According to RPBE, MnFe2Co (space group P-6m2) (remark: doubtful) has a density of states within about 0.4 eV of the Fermi level of 1.318 states/eV per atom, a spin polarisation near the Fermi level of -12.89 % and a largest spin moment on one atom of 1.568 μB.
At the DFT-PBEsol level, Mo (space group Im-3m) shows a density of states within about 0.4 eV of the Fermi level of 0.643 states/eV per atom, a Drude plasma energy (mean over directions) of 8.841 eV and a resistivity times mean free path, ρλ (mean over directions) of 5.864 10⁻¹⁶ Ω m². In the lab, it shows a plasma energy of 5.78 eV (from infrared Drude fit, optical). In the lab, Mo (Im-3m) shows a product of resistivity and mean free path of 6.2 10⁻¹⁶ Ω m² (film, 295 K, by Fuchs' model, Fuchs-Sondheimer fit of resistivity against thickness).
According to DFT-PBE, CoCu (space group P4/nmm) (2:2 superlattice) has a density of states within about 0.4 eV of the Fermi level of 0.867 states/eV per atom, a spin polarisation near the Fermi level of -57.13 %, a largest spin moment on one atom of 1.563 μB, a Drude plasma energy (mean over directions) of 6.295 eV, a Drude plasma energy (in the basal plane) of 6.559 eV and a Drude plasma energy (along c) of 5.733 eV.
According to DFT (LDA), FeRuCo2Ni2 (space group Pc) (2:2 superlattice) has a density of states within about 0.4 eV of the Fermi level of 1.504 states/eV per atom, a spin polarisation near the Fermi level of -20.09 % and a largest spin moment on one atom of 2.283 μB.